| Compound | Space group | System | experimental value | Functional | ΔH_f [eV per atom] |
|---|---|---|---|---|---|
| LiCaAlF6 (LiCAF) | - | - | - | HSEsol | -3.77 |
| RuGa2 | Fddd | - | formation enthalpy -123 kJ/mol (powder, high-temperature direct synthesis calorimetry) | r2SCAN+D4 | -0.47 |
| Mn3Al2Si3O12 | Ia-3d | - | formation enthalpy -5686.9 kJ/mol, or -2.947 eV/atom (spessartine, 298 K) | r2SCAN meta-GGA | -2.80 |
| dioptase (CuSiO3·H2O) | - | - | formation enthalpy -324.8 kcal/mol for CuSiO3(H2O), or -1.761 eV/atom (dioptase) | DFT-LDA | -1.81 |
| PtS | P4_2/mmc | - | formation enthalpy -20.18 kcal/mol (298 K) | r2SCAN, corrected for spin-orbit coupling | -0.52 |
| molybdite (MoO3) | - | on the r2SCAN+rVV10 structure | formation enthalpy -180.3 kcal/mol (orthorhombic MoO3 type, 298 K) | RPA | -1.88 |
| FeGa3 | P4_2/mnm | - | formation enthalpy -99.2 kJ/mol (powder, 298 K, direct synthesis calorimetry) | MS2 | -0.19 |
| VCl3 | R-3 | - | formation enthalpy -573 kJ/mol (298 K) | r2SCAN+rVV10 | -1.70 |